First-principles data

Within r2SCAN meta-GGA, the (001) face of rock-salt MgSe (10.9 Å film) is found to have a surface energy of 0.39 J/m2.

In₂PBr (Pmn2₁, No. 31) was studied in PET-OMAD-S (machine-learned potential), where its shear modulus (Hill average) equals 13.83 GPa, its Young's modulus (Hill average) equals 35.57 GPa, its Poisson's ratio (Hill average) equals 0.286, its longitudinal speed of sound in a polycrystal equals 2.937 km/s, its transverse speed of sound in a polycrystal equals 1.607 km/s and its elastic Debye temperature equals 179.2 K.

Mn on the Ga site (MnGa) in a sheet of NiGa₂S₄ (1 in 8) was studied in DFT (PBE) (remark: not the ground state), where its substitution energy equals 0.49 eV.

The (100) face of Hf₂CSi (Pmn2₁, No. 31) (8.0 Å film) was studied in DFT (PBEsol), where its mean distance to the nearest neighbour equals 2.259 Å, its distance between the film's outermost nuclei equals 7.354 Å and its shortest distance between two atoms equals 2.071 Å.

The (11-20) face of CoAg (R-3m, No. 166) (8.1 Å film) was studied in DFT (PBE), where its surface energy equals 1.04 J/m2.

The neutral O interstitial (Oᵢ) in epsilon-InSe (32-atom cell, In-rich) was studied in SevenNet-0+D3(BJ) (machine-learned potential), where its formation energy equals -1.70 eV.

The (10-10) face of NiZnSn₂ (P-3m1, No. 164) (7.3 Å film) was studied in DFT-LDA, where its density of states within about 0.2 eV of the Fermi level equals 0.630 states/eV per atom.

In2Al3GaN6 (P1) was studied in PBE0@PBE, where its theoretical band gap equals 3.84 eV.

Within DFT (PBE), Sr3CaSc2Ru2O12 (R3) is found to have a density of 5.092 g/cm³, a mean distance to the nearest neighbour of 2.086 Å, a lattice constant a of 5.686 Å, a lattice constant c of 27.50 Å, a mean distance from Sr to its 12 nearest neighbours of 2.845 Å and a mean distance from Ca to its 12 nearest neighbours of 2.836 Å.

Within DFT (PBEsol), Bi on the Sn site (BiSn) (site 3 of 3) in ordered Sn₀.₅Si₀.₅C (P3m1, No. 156) (16.7% Bi) is found to have a net spin moment of the cell of 0.997 μB and a largest spin moment on one atom of 0.365 μB.

CGeSi6 (P3m1) was studied in DFT (PBE), where its density of states within about 0.4 eV of the Fermi level equals 0.106 states/eV per atom.

In₂AlN₂P (Cm, No. 8) was studied in DFT (PBEsol), where its volume equals 16.8 Å³/atom.

Y on the Ba site (YBa) in Ba₂H₃NO₆ (P-62m, No. 189) (1 in 4) was studied in DFT (PBEsol), where its lattice constant a equals 6.631 Å, its lattice constant c equals 3.665 Å, its mean distance from the doped site to its 15 nearest neighbours equals 2.586 Å and its change in volume per atom equals -9.671 %.

Mo₃IrO₈ (R-3, No. 148) was studied in DFT (PBE), where its density of states within about 0.4 eV of the Fermi level equals 0.361 states/eV per atom, its spin polarisation near the Fermi level equals 43.88 % and its largest spin moment on one atom equals 0.926 μB.

A 2D sheet of CdGeBr₂Cl₄ was studied in optB88-vdW (remark: doubtful), where its hole mass (harmonic mean over directions) equals 5.491 m_e.

CaYAsS (P4/mmm) was studied in SevenNet-l3i5 (machine-learned potential), where its lowest optical phonon at the zone centre (negative if imaginary) equals 94.27 cm⁻¹.

Within DFT (PBE), the (001) face of Cr₃Te₄ (C2/m, No. 12) (6.1 Å film) is found to have a surface energy of 0.68 J/m2.

Within r2SCAN meta-GGA, the (100) face of RhCo (Pmmn, No. 59) (6.5 Å film) is found to have a theoretical band gap of 0.00 eV.

Within DFT-LDA, the (11-20) face of L11 PtCu (5.5 Å film) (remark: doubtful: the k-mesh, or the interpolation on it, may be too coarse) is found to have a density of states within about 0.2 eV of the Fermi level of 0.724 states/eV per atom.

The (100) face of ordered W₀.₅Mo₀.₅Si₂ (C2/m, No. 12) (4.1 Å film) was studied in DFT (PBE), where its density of states within about 0.2 eV of the Fermi level equals 0.768 states/eV per atom.

Within DFT (PBEsol), ordered PbSi₁.₅Ge₂.₅ (C2, No. 5) is found to have a volume of 24.7 Å³/atom.

A slab cut parallel to the (10-11) plane of Ni₃S₂ (about 8 Å thick) was studied in DFT (PBEsol), where its density of states within about 0.2 eV of the Fermi level equals 0.561 states/eV per atom.

Within DFT (PBEsol), the (111) face of CuAl₃ (Pm-3m, No. 221) (11.2 Å film) is found to have a work function of 4.01 eV.

Experiment gives ZnO (P63mc) a volume of 11.90 Å³/atom (293 K, diffraction). Within DFT (PBEsol), B1 ZnO is found to have a volume of 9.8 Å³/atom.